formula & space group & case & functional & remark & result & expt. \\
\hline
MgGeTe2 & P63mc & - & MVS & - & directionally averaged hole effective mass (harmonic mean) 0.786 mₑ & - \\
SnGeSi2O8 & P2/m & - & r²SCAN+rVV10 & - & enthalpy of formation -2.35 eV per atom & - \\
Zr2CO & R-3m & -0.5% uniaxial deformation along [0001] & GGA-PBEsol & - & volume per atom 12.3 Å3/atom & - \\
Cd7Se6Te & R3m & - & GGA-PBEsol & - & modulus of rigidity (Hill average) 14.86 GPa; Young's modulus (Voigt–Reuss–Hill average) 40.56 GPa; elastic stiffness constant C11 74.36 GPa; elastic stiffness constant C12 40.21 GPa; elastic stiffness constant C13 35.52 GPa; elastic stiffness constant C33 78.97 GPa & - \\
wurtzite-stannite Cu2CdSiS4 & - & -1.5% uniaxial deformation along [010] & GGA-PBEsol & - & volume per atom 18.5 Å3/atom & unstrained Cu2CdSiS4 (Pmn21): volume = 19.24 Å³/atom (diffraction) \\
NbAgAu3 & Cm & - & GGA-PBEsol & - & polycrystalline longitudinal sound velocity 3.803 km s⁻¹; aggregate shear-wave velocity VS 1.534 km s⁻¹; θD from the mean sound velocity 201.6 K & - \\
Cd4HgS4Te & Imm2 & under biaxial strain of -1% in the (001) plane & PET-OMat-S (machine-learned potential) & - & volume per atom 28.0 Å3/atom & - \\
GaSnSb & P-3m1 & -3% uniaxial deformation along [1-100] & GGA-PBEsol & without LO-TO splitting & highest Γ-point phonon frequency 240 cm-1 & - \\
ordered Ga0.5Al0.5As & P3m1 & - & GW (G₀W₀@PBE) & - & calculated lowest direct bandgap 1.529 eV & - \\
hafnon (HfSiO4) & - & under biaxial strain of +2% in the (110) plane & HSE06 & without LO-TO splitting & highest Γ-point phonon frequency 999 cm-1 & unstrained HfSiO4 (I41/amd): highest zone-centre phonon = 1022 cm⁻¹ (powder, Raman spectroscopy) \\
Au3In & P4/mmm & - & vdW-DF-cx & - & volume per atom 18.5 Å3/atom & Au3In (Pmmn): volume = 17.98 Å³/atom (diffraction) \\
BaPdH2 & R-3m & - & AM05 & - & directionally averaged hole effective mass (harmonic mean) 0.395 mₑ & - \\